Formula & Space group & Case & experiment & Theory & Remark & Calculated minimum vertical band gap [eV] \\
\hline
In6Se7 & P21/m & - & smallest direct gap 0.77 eV (300 K, microthermoreflectance) & HSE06 & doubtful: the step to a band edge, which was taken from another method's bands, may not hold here & 0.554 \\
GeZr2O6 & C2 & - & - & mBJ & - & 6.065 \\
GaTeCl & - & isolated sheet & - & HSE06 & - & 3.400 \\
Zn2SeTe & R3m & - & ZnSe0.5Te0.5 (alloy, F-43m): band gap 2.3 eV & HSE06 & - & 1.580 \\
Zn5Cd5S2Te8 & Cm & -1% (100) biaxial strain & - & LDA & doubtful: the gap is so narrow that the bands may be crossed or inverted & 0.127 \\
Au4N3Cl3 & C2 & - & - & r2SCAN & - & 0.929 \\
LiCs2SbBr6 & Amm2 & [001], [100] shear strain component = +0.75% & - & LDA & - & 0.502 \\
tetragonal TiPbO3 & - & - & - & SCAN & - & 2.645 \\
Sn2HfSSe5 & - & isolated sheet & - & PBE & - & 0.785 \\
Mg2CdZnO4 & P4/mmm & - & - & HSEsol & - & 3.896 \\
VTa3O10 & Pm & - & - & HSE06 & - & 3.469 \\
Au3RbSe2 & P-3m1 & +1.5% [0001] uniaxial strain, lateral dimensions fixed & - & GW (G0W0@PBE) & - & 2.671 \\
Cd3Mg5S8 & P-4 & - & - & WC & - & 2.408 \\
FePCl & Pmn2_1 & - & - & LDA & - & 0.570 \\
ZnMgCl4 & - & isolated sheet & - & PBE & - & 4.566 \\
SiPH6F & - & isolated sheet & - & LDA & - & 5.014 \\